Simulation summary

Q: What does PET-OMat-S (machine-learned potential) give for MgNY<sub>2</sub> (No. 194) (remark: without LO-TO splitting)?
A: The maximum zone-center phonon frequency (no LO-TO splitting) is 375 cm-1.

Task: estimate the r²SCAN result for BaSrSe2O8 (P-3m1).
Answer: V/N 18.6 Å3/atom

Task: estimate the GGA-PBEsol result for K2NaLiTe2 (P-4m2).
Answer: bulk modulus K 19 GPa

Q: What does r²SCAN give for Hg<sub>5</sub>SeTe<sub>4</sub> (No. 119)?
A: The enthalpy of formation is -0.20 eV per atom.

Task: estimate the SOGGA result for AuCaLaZn (No. 216).
Answer: minimum optical phonon frequency ω<sub>min</sub> at the Γ point (imaginary modes negative) 62.72 cm-1

Task: estimate the r²SCAN result for Ag3Al5 (Amm2).
Answer: electronic DOS in a window of about ±0.2 eV centered on the Fermi energy 0.307 states/eV per atom

Q: What does OFR2 give for LaTa2Ru3 (P4/mmm)?
A: The electronic DOS in a window of about ±0.2 eV centered on the Fermi energy is 0.651 states/eV per atom.

Task: estimate the HSE result for Mo<sub>3</sub>Ru<sub>4</sub>V (No. 187).
Answer: electronic DOS in a window of about ±0.2 eV centered on the Fermi energy 0.657 states/eV per atom, spin polarisation near the Fermi level -4.08 % and highest spin moment of any atom 1.465 μ_B

Task: estimate the HSE result for YZrIn (P63/mmc).
Answer: electronic DOS in a window of about ±0.2 eV centered on the Fermi energy 1.070 states/eV per atom

Q: What does DFT-LDA give for PbSn<sub>3</sub>Te<sub>4</sub> (No. 221)?
A: The mixing energy relative to PbTe and SnTe in the Fm-3m structure is 4.977 meV/atom.

Task: estimate the HSE result for Ba<sub>2</sub>GaNbO<sub>6</sub> (No. 225) (remark: doubtful).
Answer: average electron effective mass 1.55 m_e

Task: estimate the HSE result for GaLaOSSe (No. 11).
Answer: calculated band gap E<sub>g</sub> 2.77 eV

Q: What does DD-r2SCANH give for CdLi<sub>4</sub>N<sub>2</sub> (No. 166)?
A: The calculated band gap E<sub>g</sub> is 1.85 eV.

Q: What does r²SCAN give for HfSeH2 (I4mm)?
A: The calculated minimum direct energy gap is 1.697 eV.

Q: What does MACE-MPA-0 (machine-learned potential) give for gold(II) sulfate (No. 82)?
A: The V/N is 14.8 Å3/atom.
When AuSO4 (Pbca) is measured, the volume is 14.71 Å³/atom (diffraction).

Task: estimate the PET-MAD-S 1.6 (machine-learned potential) result for Rb4SiCN4 (C2/m).
Answer: V/N 23.1 Å3/atom

Q: What does PBEsol+DMFT give for CaInPt<sub>2</sub>Ti (No. 119)?
A: The largest persistent d-electron local moment in the paramagnet is 0.343 μ_B, the largest equal-time local magnetic moment of any d shell is 1.650 μ_B and the quasiparticle mass enhancement factor m*/m<sub>b</sub> is 1.182.

Task: estimate the SevenNet-l3i5+D3(BJ) (machine-learned potential) result for CaClI (C2/m) (-3% uniaxial strain along [001]) (remark: without LO-TO splitting).
Answer: maximum zone-center phonon frequency (no LO-TO splitting) 236 cm-1

Q: What does rev-vdW-DF2 give for Al<sub>2</sub>AsGa<sub>3</sub>Sb<sub>4</sub> (No. 160)?
A: The calculated band gap E<sub>g</sub> is 0.00 eV.

Q: What does r²SCAN give for In2ScTi5Ag4 (I4/mmm)?
A: The calculated band gap E<sub>g</sub> is 0.00 eV.

Task: estimate the r²SCAN result for Ag<sub>2</sub>AuSn (No. 123).
Answer: enthalpy of formation -0.01 eV per atom

Q: What does r²SCAN give for Al<sub>3</sub>Cu<sub>2</sub>Mo (No. 123)?
A: The enthalpy of formation is -0.13 eV per atom.

Task: estimate the r²SCAN result for ScInN2 (P4/nmm).
Answer: average electron effective mass 0.35 m_e

Q: What does r²SCAN give for Al<sub>3</sub>PdRh<sub>2</sub> (No. 123)?
A: The electronic DOS in a window of about ±0.2 eV centered on the Fermi energy is 0.318 states/eV per atom, the direction-averaged ω<sub>p</sub> is 5.394 eV, the basal-plane Drude plasma energy ħω_p is 4.531 eV, the intraband plasma frequency ω<sub>p</sub> (E ∥ c) is 6.799 eV, the ρ × λ (directional average) is 13.51 10⁻¹⁶ Ω m² and the ρλ product along [001] is 9.380 10⁻¹⁶ Ω m².